C49 HfGe2 / vdW-DF3-opt1 / volume 17.5 Å³ per atom [experiment: volume 18.03 Å³/atom (diffraction)]
Hf2ZrSe4S2 (Cm) / GGA-PBEsol / energy of formation -1.34 eV per atom